[HSE06 hybrid DFT] T-YTaO₄ in I4₁/a, no. 88: mean atomic volume = 12.3 Å³ per atom; vs measured: YTaO4 (P2/c): volume 12.25 Å³/atom (diffraction)
[r2SCAN meta-GGA] Al1 Ge2 Zr2 in P4/mbm, no. 127: total magnetic moment per atom = 0.00 Bohr magnetons per atom
[r2SCAN+rVV10] Eu3SnTeI6 in R3m: E_form = -1.46 eV atom⁻¹
[r2SCAN meta-GGA] Cl6 Cs1 Ta1 in C2/c, no. 15: clamped-ion permittivity ε∞ computed with the r2SCAN functional = 3.32
[GGA-PBE] Ca1 F5 Fe1 in C2/c, no. 15: density = 3.01 g/cm3, energy relative to the most stable decomposition products = 6 meV/atom, cohesive energy of the solid = 4.73 eV atom⁻¹; vs measured: Ca1 F5 Fe1 (P21/c): density 3.22 g/cm³
[r2SCAN+U] Nb1 Ni1 O4 in C2/m, no. 12: highest magnetic moment on any atom = 1.11 Bohr magnetons, μ0M = 0.16 T, magnitude of the spin polarization at the Fermi level = 100 %, E(lowest non-FM order) − E(FM) = 10 meV per magnetic atom
[r2SCAN+rVV10] As2 Re2 Si1 in P4̄c2, no. 116: compression modulus = 223 GPa
[HSE06 hybrid DFT] Ag(BF4)F in P4/n: calculated minimum direct band gap = 2.88 eV